Simulation summary

Q: What does AM05 give for 1T-WS2?
A: The near-Fermi-level density of states (DOS, window half-width ≈ 0.2 eV) is 0.362 states/eV per atom and the average Fermi velocity is 4.488 10⁵ m/s.

Q: What does rigid-ion Morse (force field) give for O4 Ti1 Zr1 [#166]?
A: The compression modulus is 261 GPa.
In the lab, O4 Ti1 Zr1 (columbite-type (alpha-PbO2), disordered cations, Pbcn) shows a bulk modulus of 144 GPa (ceramic, 300 K, high-pressure x-ray diffraction).

Task: estimate the AM05 result for Hf1 Mo1 O8 V2 [#3].
Answer: magnetic moment 0.30 μ_B/atom

Task: estimate the SevenNet-l3i5 (machine-learned potential) result for Hf1 O4 Si1 [#216] ((001) biaxial strain, ε = +2%).
Answer: total energy per atom referenced to zero strain 4.389 meV/atom and mean in-plane stress (negative in compression) 1.517 GPa

Task: estimate the PBE+D3(BJ) result for Al2 P1 Sb1 [#160] (under 2 GPa).
Answer: harmonic mean of the directional hole effective masses 0.236 mₑ

Q: What does MACE-MPA-0 (machine-learned potential) give for Nb1 S4 Ti1 [#65]?
A: The E_form is -1.03 eV per atom.

Task: estimate the MACE-MPA-0 (machine-learned potential) result for Ga7SbAs8 [Pm].
Answer: compression modulus 51 GPa

Q: What does GGA-PBE give for GaAl3As4 [Pm] (+1.5% shear strain between [001] and [100])?
A: The effective mass of electrons is 0.10 mₑ.

Task: estimate the GGA-PBE result for GePbCSn [Pmm2].
Answer: near-Fermi-level density of states (DOS, window half-width ≈ 0.2 eV) 0.373 states/eV per atom and average Fermi velocity 6.022 10⁵ m/s

Q: What does GGA-PBE give for O8 Si3 Sn1 [#71]?
A: The effective mass of electrons is 0.35 mₑ.

Task: estimate the GGA-PBE result for Ge2 Hf1 O6 Si1 [#123].
Answer: effective mass of electrons 0.23 mₑ

Q: What does PET-OMat-S (machine-learned potential) give for N5 Ti1 Zr4 [#166]?
A: The lowest optical phonon frequency at Γ (imaginary shown as negative) is 102.5 cm^-1.